Simulation summary

| crystal | symmetry | case | theory | remark | result | experimental value |
|---|---|---|---|---|---|---|
| InGa$_3$S$_4$ | P3m1, #156 | neutral V$_{In}$, 32 atoms per supercell | HSE06 | doubtful | calculated widest gap near the Fermi level 0.341 eV; net spin moment of the cell 1 μB | - |
| In2Ga2SSe3 | P3m1 | As substituting for S, 1 in 4 | PBE0+D4 | - | calculated widest gap near the Fermi level 0.782 eV; calculated gap between filled and empty levels 0.000 eV | - |
| AuLaO$_2$ | P6$_3$/mmc, #194 | Hg$_{La}$, substitution level 1/8 | RPBE | - | calculated widest gap near the Fermi level 2.147 eV; calculated gap between filled and empty levels 0.000 eV | - |
| BeZnO$_2$ | I-42d, #122 | Ag$_{Zn}$, substitution level 1/10 | PBE+D3(BJ) | - | calculated widest gap near the Fermi level 1.822 eV; calculated gap between filled and empty levels 0.227 eV | - |
| WMoSSe$_3$ | P3m1, #156 | As$_{Se}$ (site 3 of 3), 1-in-12 doping, with -2% equibiaxial strain parallel to (0001) | vdW-DF-C09 | - | calculated widest gap near the Fermi level 0.610 eV; calculated gap between filled and empty levels 0.000 eV | - |
| HfZr3O8 | P-4m2 | - | HSE06 | - | calculated widest gap near the Fermi level 5.763 eV; calculated gap between filled and empty levels 5.763 eV | - |
| δ-GaSe | P63mc | - | PBE+D3(BJ) | - | calculated widest gap near the Fermi level 0.811 eV; calculated gap between filled and empty levels 0.811 eV | GaSe (P63mc): band gap 3.5 eV (film, 1 layer, 77 K, scanning tunnelling spectroscopy) |
| Al$_2$AsSb | C222, #21 | neutral Sb$_{As}$ (site 2 of 2), 24 atoms per supercell | HSE06@PBE | - | calculated widest gap near the Fermi level 1.582 eV; calculated gap between filled and empty levels 1.582 eV | - |
| alpha-LiBO$_2$ | - | neutral V$_{O}$ (3-fold site), 32 atoms per supercell | rSCAN | - | calculated widest gap near the Fermi level 4.136 eV; calculated gap between filled and empty levels 4.136 eV | undoped LiBO2 (P21/c): optical gap 7.56 eV (vacuum-UV transmission cutoff) |
| orthorhombic LaScO$_3$ | - | - | HSE06+D3(BJ)-ATM | - | calculated widest gap near the Fermi level 5.894 eV; calculated gap between filled and empty levels 5.894 eV | band gap 6.0 eV (onset of optical conductivity) |
| TiO$_2$ | Fd-3m, #227 | - | PBE+U | - | calculated widest gap near the Fermi level 3.487 eV; calculated gap between filled and empty levels 3.487 eV | TiO2 (phase not stated): band gap 3.0 eV (298 K) |
| SrCaSi | Pnma | As substituting for Si, 25% As | PBEsol | - | calculated widest gap near the Fermi level 0.328 eV; calculated gap between filled and empty levels 0.000 eV | - |
| SnGe$_5$N$_8$ | Pm, #6 | - | PBE | - | calculated widest gap near the Fermi level 1.673 eV; calculated gap between filled and empty levels 1.673 eV | - |
| MgCd2Zn3O6 | Cm | neutral Cd vacancy (site 2 of 2), 36-atom cell | HSE03 | - | calculated widest gap near the Fermi level 1.374 eV; calculated gap between filled and empty levels 0.020 eV; net spin moment of the cell 2 μB; largest spin moment on one atom 0.478 μB | - |
| delafossite CuGaO$_2$ | - | - | PBEsol | - | calculated widest gap near the Fermi level 0.931 eV; calculated gap between filled and empty levels 0.931 eV | band gap 2.55 eV (powder, optical absorption) |
| HfSiO$_4$ | Cmmm, #65 | Y$_{Hf}$, substitution level 1/4 | optB88-vdW | - | calculated widest gap near the Fermi level 2.113 eV; calculated gap between filled and empty levels 0.000 eV | undoped HfSiO4 (amorphous): band gap 6.0 eV |